Simulation summary

PBE run on NiPd (space group Pm3̄m) finished: magnetic moment = 0.52 μB/atom
MACE-MPA-0 (machine-learned potential) run on ordered Hf₀.₆Ti₀.₄N (space group R3̄m), uniaxial strain ε = -0.5% along [112̄0] finished: volume = 10.9 Å³/atom
PBEsol+D3 run on ordered Mg₀.₂₅Zn₀.₇₅O (space group Pm), +1.5% equibiaxial strain in (010), other strain components zero finished: theoretical smallest direct gap = 1.165 eV [experimental value: Mg0.25Zn0.75O (alloy, wurtzite, P63mc): band gap = 3.8 eV (film, 300 K, optical absorption)]
PBE run on Al₂TiRu (space group Fm3̄m) finished: magnetic moment = 0.12 μB/atom
LAK run on NbCr₃Ta₂C₆ (space group Pmmm), ε = +1.5% along [010], all other strain components zero finished: magnetic moment = 0.63 μB/atom
PBEsol run on ordered FeSe₀.₅Te₀.₅ (space group Pmmn), ε = -2.4% along [001], all other strain components zero finished: magnetic moment = 0.71 μB/atom
GFN1-xTB (tight binding) run on Sn3Ge4C (space group P3m1), -0.75% biaxial strain in the (10-10) plane (remark: doubtful: the cells may differ in a second way, such as a distortion that only some of them made, so their differences needn't come from the stated change) finished: volume = 23.1 Å³/atom
PBE run on SnTl₂Co₈Sr₃ (space group Pnnm) finished: volume = 19.9 Å³/atom